Simulation summary

According to PBEsol, Ag2HgI4 (space group I-4) (remark: doubtful) has a static dielectric constant κ of 9.0.
At the LAK level, GeSi3C4 (space group Pmm2) (-3% biaxial strain in the (001) plane) shows a density of states N(E) averaged over approximately E_F ± 0.2 eV of 0.185 states/eV per atom.
According to r2SCAN, Na2MnCl4 (space group Pbam) (spins ferromagnetic) (remark: doubtful: it includes the strain energy of another functional's geometry) has a formation energy per atom of -1.89 eV per atom.
At the WC+SOC level, fcc Co shows a density of states N(E) averaged over approximately E_F ± 0.2 eV of 1.198 states/eV per atom, an average band velocity magnitude at E_F of 3.545 10⁵ m/s and a highest spin magnetic moment among all atomic sites of 1.660 μ_B. As measured, Co (cubic close-packed (fcc), nanocrystalline, Fm-3m) has an ordered moment of 1.8 μB (film, 21.6 nm, for Co, 300 K, SQUID magnetometry).
According to PBE+D3(BJ), In2PSb (space group R3m) (remark: doubtful) has a density of states N(E) averaged over approximately E_F ± 0.2 eV of 0.046 states/eV per atom.
At the r2SCAN+rVV10 level, Ta2Re2SeTe7 (space group P3m1) shows a density of states N(E) averaged over approximately E_F ± 0.4 eV of 0.649 states/eV per atom.
At the HSE06 level, Al5BAs6 (space group P3m1) shows a theoretical bandgap energy of 0.90 eV.
At the r2SCAN level, Mn2AlB2 MAB phase shows a net magnetic moment μ of 0.18 μB/atom.
At the PBE level, HfAuGa (space group P-6m2) (+3% biaxial strain in the (0001) plane) shows an out-of-plane strain ε_⊥ for the (0001) orientation of -2.367 %.
According to PET-OMAD-S (machine-learned potential), BeCd2Se2Te (space group P3m1) (remark: without LO-TO splitting) has a maximum zone-center phonon frequency (no LO-TO splitting) of 506 cm⁻¹.
At the HSEsol level, Sr2HfSnO6 (space group P4/mmm) (at 12 GPa) shows a theoretical bandgap energy of 6.31 eV.
At the HSE06@PBE level, Bi2Te3 (space group R-3m) shows a theoretical bandgap energy of 0.53 eV. Experiment gives it a band gap of 0.15 eV (rhombohedral tetradymite, spectroscopy).
At the r2SCAN+rVV10 level, TiSb (space group P63/mmc) (remark: doubtful: it includes the strain energy of another functional's geometry) shows a formation energy per atom of -0.51 eV per atom.
According to PBEsol, Ru2P (space group Pnma) (-1% biaxial strain in the (001) plane) has a maximum first-shell bond length around ruthenium of 2.444 Å and an out-of-plane strain ε_⊥ for the (001) orientation of 1.190 %.
According to PET-MAD-S 1.6 (machine-learned potential), ZrPdSn (space group F-43m) has a shear modulus (VRH average) of 57.97 GPa, an E_Hill of 150.1 GPa, a C11 of 189.4 GPa, a C12 of 88.41 GPa, a C44 of 63.56 GPa and a polycrystalline Poisson's ratio ν (Hill average) of 0.295.
At the SevenNet-0 (machine-learned potential) level, Sn2ZrTiO6 (space group P4/mmm) shows an atomic volume of 13.6 Å³/atom.
According to PBEsol, a 2D slab of TaRhTe4 has a formation energy per atom of -0.30 eV per atom.
At the r2SCAN level, InGaBi2 (space group R-3m) shows a density of states N(E) averaged over approximately E_F ± 0.2 eV of 0.578 states/eV per atom and an average band velocity magnitude at E_F of 9.596 10⁵ m/s.
According to r2SCAN+D3(BJ), In2TeSe (space group P6_3mc) has a theoretical lowest direct bandgap of 0.581 eV.
According to PBEsol, V2MoS6 (space group P4_2/mnm) has an atomic volume of 17.2 Å³/atom.
According to PBEsol, LuNi4P2 (space group P4_2/mnm) (+0.75% biaxial strain in the (100) plane) has a density of states N(E) averaged over approximately E_F ± 0.4 eV of 0.679 states/eV per atom, an energy relative to the unstrained structure of 1.203 meV/atom and an average in-plane stress (tensile positive) of 2.138 GPa.
According to HSE06@PBE, BeF2 (space group Fm-3m) has a theoretical bandgap energy of 8.56 eV.
At the r2SCAN level, WTiO4 (space group Cmmm) (+3% biaxial strain in the (010) plane, other dimensions held) shows a mean NN distance of 2.015 Å, a shortest bond length from O to its first coordination sphere of 2.006 Å and a maximum first-shell bond length around oxygen of 2.033 Å.
At the PBEsol level, SrAl2NbO6 (space group R32) shows a density of states N(E) averaged over approximately E_F ± 0.2 eV of 0.495 states/eV per atom.